Calculations on Rb2BiIO6 [Fm-3m, No. 225] with DFT-r2SCAN yield an atomic volume of 15.1 Å^3/atom. With DFT-HSE06, we obtain for Mo8CrW [P-1, No. 2] an atomic volume of 15.1 Å^3/atom. With DFT-r2SCAN, we obtain for LuCo2BGe [I4mm, No. 107] an atomic volume of 12.8 Å^3/atom. Calculations on Cd3ZnSTe3 [R3m, No. 160] with DFT-r2SCAN yield an atomic volume of 30.9 Å^3/atom. With DFT-PBEsol, we obtain for Pb2SnSSe2 [P-3m1, No. 164] ((10-10) in-plane biaxial strain of +2%) an atomic volume of 27.3 Å^3/atom. With PET-OMat-S (machine-learned potential), we obtain for Ga4PSb3 [P3m1, No. 156] an atomic volume of 27.7 Å^3/atom. With DFT-r2SCAN, we obtain for SrSiAsP [I2_12_12_1, No. 24] an atomic volume of 24.2 Å^3/atom. Calculations on Zr2CrN [P-3m1, No. 164] with DFT-PBEsol yield an atomic volume of 15.2 Å^3/atom. With DFT-HSE06, we obtain for GaAl3SbAs3 [R3m, No. 160] (uniaxially strained by -1.2% along [1-100]) an atomic volume of 24.2 Å^3/atom. Calculations on C2F6O3 [P-1] with HSE06+D3(BJ) yield an atomic volume of 13.6 Å^3/atom. In the lab, C2F6O3 (P-1) shows a volume of 12.73 Å³/atom (diffraction). With DFT-PBEsol, we obtain for Pb3SnO [Pm-3m, No. 221] an atomic volume of 25.0 Å^3/atom. With HISS, we obtain for TaNbRu [Fmm2, No. 42] an atomic volume of 16.3 Å^3/atom. With r²SCAN+SOC, we obtain for Ta4ZrNbW2Co4 [Amm2, No. 38] ((001) in-plane biaxial strain of +0.75%) an atomic volume of 15.3 Å^3/atom. Calculations on RhIrAl2 [Fm-3m, No. 225] with DFT-r2SCAN yield an atomic volume of 13.3 Å^3/atom. With DFT-PBEsol, we obtain for BaZnGa3 [I-4m2, No. 119] an atomic volume of 21.3 Å^3/atom. With PET-OMAD-S+D3(BJ) (machine-learned potential), we obtain for KIBr2 [R-3m, No. 166] an atomic volume of 32.1 Å^3/atom.